TiMo3 (space group Immm) by HSE => DOS within ~0.4 eV of EF 0.663 states/eV per atom, maximum phonon frequency at Γ (simulation cell) 310.5 cm⁻¹
Ag2HfIn (space group P2/m) by GGA-PBEsol => DOS within ~0.2 eV of EF 0.453 states/eV per atom, average Fermi velocity 5.449 10⁵ m/s, shear modulus (VRH average) 27.43 GPa, VRH Young's modulus 75.10 GPa, ħω_p (directional average) 5.014 eV, ρ0λ averaged over transport directions 13.04 10⁻¹⁶ Ω m²
Al8Nb2Ni (space group P4/mmm) by MACE-MPA-0 (machine-learned potential) => shear modulus (VRH average) 63.27 GPa, VRH Young's modulus 163.1 GPa, elastic modulus C11 190.0 GPa, elastic modulus C12 82.71 GPa, elastic modulus C13 100.8 GPa, elastic modulus C33 218.8 GPa
Ge2PbTe3 (space group Cm), -1% isotropic strain within the (001) plane by DD-r2SCANH => calculated band gap 0.92 eV
ordered MgTe0.25Se0.75 (space group Pm-3m), +1% isotropic strain within the (111) plane by PBEsol+D3(BJ)-ATM => V/N 21.2 A^3/atom
MoW5 (space group P4/mmm) by PET-MAD-S 1.6 (machine-learned potential) => lowest optical phonon frequency at Γ (imaginary shown as negative) 83.01 cm⁻¹
Al2Ga2N3P (space group P3m1) by PET-OMat-S (machine-learned potential) => V/N 13.0 A^3/atom
BaCaLaNbO6 (space group Cm) by SG4 => orientationally averaged electronic relative permittivity εr,∞ 4.838, polarization-averaged long-wavelength refractive index 2.200
rubidium chloride (space group R3m) by r²SCAN (remark: without LO-TO splitting) => maximum zone-center phonon frequency (no LO-TO splitting) 154 cm⁻¹; vs experimental value: RbCl (Fm-3m): highest zone-centre phonon = 118 cm⁻¹ (film, far-infrared transmission)
Al2InP2Sb (space group I-4m2), external pressure of 8 GPa by PET-OMat-S (machine-learned potential) => average κL at 300 K 14.61 W/m-K, lattice thermal conductivity perpendicular to the c axis at 300 K 16.82 W/m-K, Tr(κL)/3 at 300 K with zero isotopic mass variance 14.69 W/m-K
CN4Sn2 (space group Aea2) by r²SCAN (remark: doubtful) => hole effective mass (harmonic mean over directions) 2.748 m0
ordered Ga0.25Al0.75N (space group Amm2), -0.5% isotropic strain within the (001) plane by HSEsol => calculated min. direct gap 4.418 eV; vs experimental value: Ga0.25Al0.75N (alloy, wurtzite, P63mc): band gap = 5.25 eV (film, 300 K, deep-UV photoluminescence)
diyttrium triselenide (space group R-3c) by MS2 => calculated min. direct gap 2.573 eV
CKP (space group Cc) by HISS+SOC => effective mass of electrons 0.92 m0
ordered Ga0.8Al0.2P0.4As0.6 (space group R3m) by r²SCAN => V/N 21.8 A^3/atom
AgRb2GaF6 (space group P-3m1) by GGA-PBEsol => low-frequency dielectric constant 6.2
Ge2MgO5 (space group Cmcm) by PET-OMat-S+D3(BJ) (machine-learned potential) => shear modulus (VRH average) 74.34 GPa, VRH Young's modulus 194.0 GPa, Voigt-Reuss-Hill Poisson ratio ν_VRH 0.305, polycrystalline longitudinal sound velocity 7.448 km s⁻¹, transverse sound velocity vt of the polycrystalline aggregate 3.946 km s⁻¹, θD from elastic constants 593.1 K
LaRh2Zn3 (space group P6/mmm) by HISS => lowest optical phonon frequency at Γ (imaginary shown as negative) 89.96 cm⁻¹
HSeTl (space group I4mm) by vdW-DF2 => E_f -0.26 eV/atom
La3Sn (space group I4/mmm) by GGA-PBEsol => θD from elastic constants 194.9 K
Nb10PbSn (space group C2/m), -0.75% [100] uniaxial strain by r²SCAN => lattice constant a 9.231 angstrom, lattice parameter b 6.998 angstrom, length of lattice vector c 7.301 angstrom, crystal density 9.313 g cm⁻³, mean nearest-neighbour distance 2.850 angstrom, shortest Nb–X distance (X in the first shell) 2.841 angstrom
YGaO2S (space group P4mm), on the lattice of YAlO2S by HSE => calculated min. direct gap 3.768 eV
TaIr (space group P4/mmm) by r²SCAN => crystal density 19.56 g cm⁻³, mean nearest-neighbour distance 2.795 angstrom, lattice constant a 2.871 angstrom, length of lattice vector c 3.842 angstrom, mean bond length between the Ir site and its 12 nearest neighbours 2.821 angstrom
Ag2BaMg (space group R-3m) by GGA-PBEsol => V/N 27.4 A^3/atom